Computed values

Formula, Symmetry, Theory, Bulk modulus [GPa], experimental value
Ga3 In3 P1 Sb5, Cm, PET-OMAD-S (machine-learned potential), 48, -
pyrite-type ZnSe2, -, PBE+D3(BJ), 67, -
Ge3 Si4 Sn3, Imm2, PET-OMAD-S (machine-learned potential), 62, -
intermetallic CoPtPdNi, Pmmm, EAM (force field), 209, -
intermetallic MnPdPtNi, Pmmm, PET-OMat-S (machine-learned potential), 155, -
CsCl-type FeAl, -, LDA, 203, bulk modulus = 152 GPa
Co3Fe, Pm-3m, PBEsol, 226, -
Mg, C2/m, PBEsol, 38, "Mg (hcp, P63/mmc): bulk modulus = 32.5 GPa (powder, 300 K, in situ X-ray diffraction under pressure)"